Ba2GeO4 (I4/mmm) was studied in HSE06, where its theoretical band gap equals 4.1 eV. Within HSE06, Al3CuNbTi (R3m) is found to have a density of states within about 0.4 eV of the Fermi level of 0.429 states/eV per atom and an energy of mixing from Nb2CuAl3 and Ti2CuAl3 in the R-3m structure of 19.20 meV/atom. CdI2-type HfS2 (uniaxial [1-100] strain of +2.4%) was studied in LDA, where its theoretical smallest direct gap equals 1.686 eV. Within r²SCAN, ordered Mg0.5Zn0.5Te (I-42d) (+1% biaxial strain parallel to (110), zero out-of-plane strain) is found to have a lowest optical phonon at the zone centre (negative if imaginary) of 59.11 cm⁻¹. InLaY2 (Pmm2) was studied in LDA, where its theoretical band gap equals 0.0 eV. Within HSE03, ordered Ba0.75Ca0.25 (Fm-3m) is found to have a density of states within about 0.2 eV of the Fermi level of 1.494 states/eV per atom and a mean Fermi velocity of 2.056 10⁵ m/s. Within PBEsol, TlLiCu2Br4 (I222) is found to have a transverse speed of sound in a polycrystal of 1.076 km/s and an elastic Debye temperature of 120.2 K. Within HSE06, H6Mg2Ru (Fm-3m) is found to have a theoretical smallest direct gap of 4.558 eV. CuAu-type InMg was studied in MACE-MPA-0 (machine-learned potential), where its lowest optical phonon at the zone centre (negative if imaginary) equals 128.2 cm⁻¹. Au2CrInO4 (C2/m) was studied in r²SCAN (remark: not the ground state), where its transverse speed of sound in a polycrystal equals 2.180 km/s and its elastic Debye temperature equals 308.4 K. K5AuI4 (C2/m) was studied in PBEsol, where its elastic Debye temperature equals 123.6 K. Within r²SCAN, Al3CoRu2Ti3 (P-62m) is found to have a density of 6.172 g/cm³, a mean distance to the nearest neighbour of 2.539 Å, a lattice constant a of 7.077 Å, a lattice constant c of 3.012 Å and a mean distance from the Ru site to its 11 nearest neighbours of 2.714 Å. Within r2SCAN+SOC, CaSnPbTe3 (Imm2) is found to have a volume of 33 Å³/atom. AgNa2ORbS (Pmn21) was studied in r²SCAN, where its highest zone-centre vibration of the computed cell equals 584.7 cm⁻¹. Within SG4, TaAs (P-62m) is found to have a theoretical band gap of 0.0 eV. Within r²SCAN, AuSnSb2 (Cmmm) is found to have a lowest optical phonon at the zone centre (negative if imaginary) of 33.53 cm⁻¹. Within PBEsol, AuInZr (F-43m) ((111) plane strained biaxially by -1.5%) is found to have a volume of 22 Å³/atom. ordered CdSe0.5Te0.5 (I-42d) (under 1 GPa) was studied in SevenNet-0+D3(BJ) (machine-learned potential), where its lowest optical phonon at the zone centre (negative if imaginary) equals 23.14 cm⁻¹. Lu2Ge2O7 (C2/m) was studied in HSE06, where its density equals 6.685 g/cm³, its mean distance to the nearest neighbour equals 1.828 Å, its lattice constant a equals 6.874 Å, its lattice constant b equals 9.055 Å, its lattice constant c equals 4.962 Å and its β of the conventional cell equals 102.4 °. GaInSe3 (P63/mmc) was studied in r2SCAN+D3(BJ), where its volume equals 25 Å³/atom. Within PBEsol, Ba10InGa (I4/mmm) is found to have a bulk modulus of 11 GPa. AsLiNa2Se4 (I-4) was studied in PET-OMat-S (machine-learned potential) (remark: without LO-TO splitting), where its highest zone-center phonon equals 363 cm-1. Within HSE06, Al3Co4Si (Im-3m) (remark: doubtful) is found to have a bulk modulus of 179 GPa. Within rev-vdW-DF2, trigonal Se (P3121) ((11-20) plane strained biaxially by +1.6%) is found to have a volume of 26 Å³/atom. Experimentally, unstrained Se (P3221) has a volume of 27.10 Å³/atom (diffraction). Within HSE06, AlNbW (Fmm2) is found to have a theoretical band gap of 0.0 eV. TiNi5 (Cmmm) was studied in SOGGA, where its volume equals 11 Å³/atom. Li2O3Sn (Cmmm) was studied in r²SCAN, where its mean electronic relative permittivity equals 3.392 and its long-wavelength refractive index (mean over directions) equals 1.842. Within PBEsol, NbNi3Pt6Sc2 (C2/m) is found to have a longitudinal speed of sound in a polycrystal of 5.036 km/s, a transverse speed of sound in a polycrystal of 2.739 km/s and an elastic Debye temperature of 374.1 K. Ba2Cd2OP2 (I4/mmm) was studied in LDA, where its density of states within about 0.2 eV of the Fermi level equals 0.134 states/eV per atom. CSi9 (R3m) was studied in PBEsol, where its formation energy equals 0.2 eV/atom. Within PBEsol, InMgSc2 (P4/mmm) is found to have a formation energy of -0.3 eV/atom. Within PBEsol, Fe5Rh (C2/m) is found to have a formation energy of 0.0 eV/atom.